DFT results

Task: estimate the GGA-PBEsol result for rock-salt scandium monoselenide (under biaxial strain of +1% in the (001) plane).
Answer: lowest zone-centre optic mode frequency (negative when imaginary) 230.4 cm^-1

Task: estimate the DFT-LDA result for CsRbMg2As2 (P4mm).
Answer: calculated bandgap energy 1.18 eV

Task: estimate the r2SCAN meta-GGA result for Mg2Hg2Se3Te (P3m1) (+2% biaxial strain in the (0001) plane).
Answer: a 4.471 Å, unit-cell parameter c 14.01 Å, density 5.577 g/cm³, average nearest-neighbour interatomic distance 2.647 Å, shortest Se–X distance (X in the first shell) 2.574 Å and longest center-to-vertex distance in the Se coordination polyhedron 2.712 Å

Q: What does PET-MAD-S 1.6+D3(BJ) (machine-learned potential) give for delafossite YCuO2 (R-3m) (+2% uniaxial strain along [11-20])?
A: The E(ε) − E(0) is 2.848 meV/atom and the uniaxial normal stress (compression negative) is 3.024 GPa.

Q: What does HSE06 hybrid DFT give for YZn3Al2 (P6/mmm)?
A: The lowest zone-centre optic mode frequency (negative when imaginary) is 56.03 cm^-1.

Q: What does HSE06 hybrid DFT give for GaAl3N3As (Pm) (+1.6% uniaxial strain along [100])?
A: The volume per atom is 13.2 Å3/atom.

Q: What does GGA-PBEsol give for RaBaSe2 (R-3m) (on the lattice of RaSrSe2) (remark: without LO-TO splitting)?
A: The highest Γ-point phonon frequency is 144 cm^-1.

Task: estimate the WC result for ScSbTe (P4/nmm).
Answer: mean density of states in a window of roughly ±0.2 eV centred on EF 0.515 states/eV per atom

Q: What does PBEsol+SOC give for CrNb2CN2 (Immm) (under biaxial strain of -3% in the (010) plane)?
A: The mean density of states in a window of roughly ±0.4 eV centred on EF is 0.483 states/eV per atom, the maximum site-projected spin moment is 2.080 Bohr magnetons and the highest atom-resolved orbital moment mL in absolute value is 0.014 Bohr magnetons.

Task: estimate the SevenNet-0 (machine-learned potential) result for SrCo2Ga2 (I4/mmm).
Answer: elastic stiffness c44 22.91 GPa, Poisson's ratio (Voigt–Reuss–Hill average) 0.357, polycrystalline P-wave velocity 4.102 km s⁻¹, transverse acoustic velocity vT in polycrystalline form 1.933 km s⁻¹ and Debye characteristic temperature from elastic data 247.2 K

Task: estimate the evGW@r2SCAN result for bismuth tantalate (I4_1/a).
Answer: calculated lowest direct bandgap 5.155 eV
When BiTaO4 (P-1) is measured, the band gap is 3.06 eV (powder, UV-vis diffuse reflectance).

Task: estimate the r2SCAN meta-GGA result for Fe3Al2Si (P-3m1).
Answer: bulk modulus K 172 GPa

Task: estimate the r2SCAN meta-GGA result for strontium zinc oxide (R-3m) (under biaxial strain of -2% in the (10-10) plane).
Answer: E(ε) − E(0) 6.739 meV/atom and average in-plane stress (tensile positive) -2.899 GPa

Q: What does r2SCAN meta-GGA give for Sr5Se3STe (Cm)?
A: The average electronic part of the relative permittivity is 4.756 and the polarization-averaged long-wavelength refractive index is 2.181.

Q: What does vdW-DF2 give for RbBiS2 (R-3m)?
A: The volume per atom is 31.7 Å3/atom.

Q: What does r2SCAN meta-GGA give for In3SbTe2 (I4/mmm)?
A: The volume per atom is 29.4 Å3/atom.

Task: estimate the HSE06 hybrid DFT result for Cu2HgSnSTe3 (Cm) (at 4.5 GPa) (remark: doubtful).
Answer: calculated bandgap energy 0.63 eV

Task: estimate the rMS-RPBEl result for Sb2O2Te (I4/mmm).
Answer: mean density of states in a window of roughly ±0.2 eV centred on EF 0.104 states/eV per atom

Task: estimate the DFT-LDA result for Ba4AsCl5 (Immm).
Answer: calculated lowest direct bandgap 1.407 eV

Q: What does PET-OMAD-S+D3(BJ) (machine-learned potential) give for Cs2RbIrH6 (Fm-3m)?
A: The modulus of rigidity (Hill average) is 15.81 GPa, the E_Hill is 39.94 GPa, the elastic stiffness c11 is 49.61 GPa, the elastic stiffness c12 is 17.32 GPa, the elastic stiffness c44 is 15.60 GPa and the Poisson's ratio (Voigt–Reuss–Hill average) is 0.263.

Task: estimate the SCAN+rVV10 result for IrAsTe (Pmn2_1) (under biaxial strain of -2% in the (100) plane).
Answer: volume per atom 19.4 Å3/atom

Task: estimate the MACE-MPA-0 (machine-learned potential) result for AuCu5Al2 (I4/mmm).
Answer: lowest zone-centre optic mode frequency (negative when imaginary) 72.61 cm^-1

Task: estimate the PET-MAD-S 1.6 (machine-learned potential) result for CsZnTlCl4 (I4mm).
Answer: formation energy per atom -1.60 eV/atom

Task: estimate the GGA-PBEsol result for ZnZrPbO5 (P-1) (remark: doubtful).
Answer: ε(0) 34.2

Q: What does r2SCAN+SOC give for LuIr3B2 (P6/mmm)?
A: The calculated bandgap energy is 0.00 eV.

Q: What does PET-OMat-S (machine-learned potential) give for LiCdSBr (P3m1)?
A: The elastic stiffness c44 is 8.97 GPa, the Poisson's ratio (Voigt–Reuss–Hill average) is 0.345, the polycrystalline P-wave velocity is 3.589 km s⁻¹, the transverse acoustic velocity vT in polycrystalline form is 1.745 km s⁻¹ and the Debye characteristic temperature from elastic data is 196.5 K.

Q: What does HISS+SOC give for Hf3TiSe5Te3 (P3m1)?
A: The mean density of states in a window of roughly ±0.4 eV centred on EF is 0.175 states/eV per atom.

Task: estimate the r2SCAN+D3(BJ) result for CsRb2NaF4 (Imm2).
Answer: formation energy per atom -2.85 eV/atom

Q: What does rSCAN give for ZrPt2Zn (Fm-3m)?
A: The mean density of states in a window of roughly ±0.2 eV centred on EF is 0.477 states/eV per atom and the mean carrier speed at the Fermi energy is 7.178 10⁵ m/s.

Q: What does r2SCAN meta-GGA give for BaNiCuSi (P-6m2)?
A: The volume per atom is 20.4 Å3/atom.

Q: What does PET-OMat-S (machine-learned potential) give for NaLi2AsBr6 (R-3)?
A: The lowest zone-centre optic mode frequency (negative when imaginary) is 56.43 cm^-1.

Q: What does PET-OMAD-S (machine-learned potential) give for Cu2CdGeS2Se2 (Fmm2) (under biaxial strain of -3.6% in the (001) plane)?
A: The E(ε) − E(0) is 13.50 meV/atom and the average in-plane stress (tensile positive) is -2.946 GPa.